Computed values

| crystal | space group | system | method | remark | volume per atom [Å^3/atom] | observed |
|---|---|---|---|---|---|---|
| CdCu3O4 | P3m1, no. 156 | - | SevenNet-l3i5 (machine-learned potential) | doubtful: it relaxed to a cell whose proportions differ from the given one's by over 8% | 13.0 | - |
| galena (PbS) | Fm-3m, no. 225 | +2.4% uniaxial strain along [001] | r2SCAN | - | 26.9 | unstrained PbS (Fm-3m): volume 26.06 Å³/atom (250 K, diffraction) |
| ordered PbHf0.5Zr0.5O3 | P4mm, no. 99 | -1.6% biaxial strain in the (110) plane | SevenNet-l3i5+D3(BJ) (machine-learned potential) | - | 14.2 | - |
| Hf2Au | I4/mmm, no. 139 | - | r2SCAN+rVV10 | - | 20.0 | volume 20.19 Å³/atom (diffraction) |
| NiAs-type BiPt | P63/mmc, no. 194 | - | PBE | - | 23.7 | volume 22.13 Å³/atom (diffraction) |
| In2TeS | Fmmm | -1.6% uniaxial strain along [001] | r2SCAN | - | 29.9 | - |
| Ru2AsSe | Pmm2 | - | r2SCAN | - | 16.6 | - |
| InP | - | +0.8% uniaxial strain along [001] | Vashishta (force field) | - | 25.3 | unstrained InP (F-43m): volume 25.03 Å³/atom (diffraction) |